DFT results

Hf₄C₃S in Cmmm by PBEsol → volume 13 Å³ per atom
Rb2Pt3Se2S2 in Cmmm, 2 + 2 superlattice by PET-OMat-S (machine-learned potential) → volume 28 Å³ per atom
CsRb2Au3As2 in R-3m by HSE06 → lattice constant a 6.513 Å, lattice constant c 20.85 Å, density 6.792 g/cm³, mean distance to the nearest neighbour 2.928 Å, mean distance from Rb to its 14 nearest neighbours 3.794 Å
Heusler MnCo2Si in Fm-3m by LDA → volume 10 Å³ per atom [lab value: volume 11.09 Å³/atom (diffraction)]
Zr4RhCu in Cmmm by mBEEF (remark: doubtful: it includes the strain energy of another functional's geometry) → formation energy -0.4 eV per atom
Rb2Al2AsP in P2/c, 2 + 2 superlattice by HSE06 → formation energy -0.5 eV per atom
LaRhBC in P4/nmm by TM → volume 15 Å³ per atom
TaNbMo₈ in P4/m, periodic 1/1 multilayer by PBEsol → density of states within about 0.4 eV of the Fermi level 0.534 states/eV per atom